Calculated properties

Crystal; Space group; System; Theory; Remark; Result; expt.
h-MgO; P63/mmc; at 8 GPa; SevenNet-0 (machine-learned potential); -; volume per atom 11 Å³/atom; MgO (Fm-3m) at ambient pressure: volume = 9.34 Å³/atom (diffraction)
LuTlPI; R3m; -1.2% biaxial strain in the (0001) plane; PBE+D3(BJ); -; "strain-induced change in total energy 2.212 meV atom⁻¹; average of the two in-plane principal stresses (tension taken as positive) -0.982 GPa"; -
MoWS4; No. 187; -2% biaxial strain parallel to (0001); PBE+D3(BJ); without LO-TO splitting; highest Γ-point phonon frequency 475 cm⁻¹; -
NbTaO4; No. 47; -; GGA-PBEsol; -; calculated band gap 0.0 eV; -
Ge3Si; No. 160; -; B3LYP; -; calculated band gap 1.4 eV; -
MgNaP; No. 186; +2.25% biaxial strain parallel to (0001); DFT-LDA; -; volume per atom 24 Å³/atom; -
β-Ge3N4; P63/m; -1% biaxial strain in the (0001) plane; GGA-PBE; -; "a-axis length 8.048 angstrom; lattice parameter c 3.128 angstrom; density 5.184 g/cm3; mean distance to the closest neighbouring atom 1.845 angstrom; minimum distance from Ge to its nearest neighbors 1.839 angstrom; longest Ge–neighbour distance in the first coordination sphere 1.853 angstrom"; "unstrained Ge3N4 (hexagonal): density = 5.25 g/cm³ (powder, 298 K); unstrained Ge3N4 (β, P63/m): a = 8.028, c = 3.077 Å"
Rb2SeCl3I3; No. 160; -; DFT-LDA; -; hole effective mass (harmonic mean over directions) 0.858 mₑ; -